DFT results

PET-OMat-S (machine-learned potential) run on ScNiSn (F-43m) finished: atomic volume = 19.6 A^3/atom [measured: ScNiSn (Pnma): volume 18.03 Å³/atom (diffraction)]
PET-MAD-S 1.6 (machine-learned potential) run on Au2Cu2Sn3Bi (P3m1) finished: atomic volume = 21.4 A^3/atom
DFT-PBEsol run on Ga2NiV (P4/mmm) finished: atomic volume = 12.8 A^3/atom
DFT-r2SCAN run on Y2Ba2O5 (C2/m) finished: atomic volume = 17.4 A^3/atom
DFT-r2SCAN run on LaRhAl2 (Cmcm) finished: atomic volume = 20.7 A^3/atom
SevenNet-0 (machine-learned potential) run on SnMgO3 (Cmcm) finished: atomic volume = 11.3 A^3/atom
DFT-PBEsol run on CeHg3 (P63/mmc) finished: atomic volume = 23.8 A^3/atom
DFT-r2SCAN run on AuK3Br2 (Immm) finished: atomic volume = 36.5 A^3/atom
DFT-PBEsol run on W5Al2 (R-3m) finished: atomic volume = 15.4 A^3/atom
DFT-r2SCAN run on GaAgBaGe2 (I-4m2) finished: atomic volume = 22.9 A^3/atom
DFT-r2SCAN run on zinc-blende BeTe finished: atomic volume = 22.6 A^3/atom
PET-OMAD-S (machine-learned potential) run on ordered LaAl0.25Ga0.75 (C2/m) finished: atomic volume = 24.4 A^3/atom
DFT-PBEsol run on CaSiSeO6 (P312) finished: atomic volume = 11.1 A^3/atom
DFT-HSE06 run on BaBi2O6 (P-31m) finished: atomic volume = 17.3 A^3/atom
r2SCAN+D3(BJ)+SOC run on KCs2I3 (P-3m1) finished: atomic volume = 52.3 A^3/atom
PET-OMat-S (machine-learned potential) run on CdRhPdBa (Pmn2_1) finished: atomic volume = 26.5 A^3/atom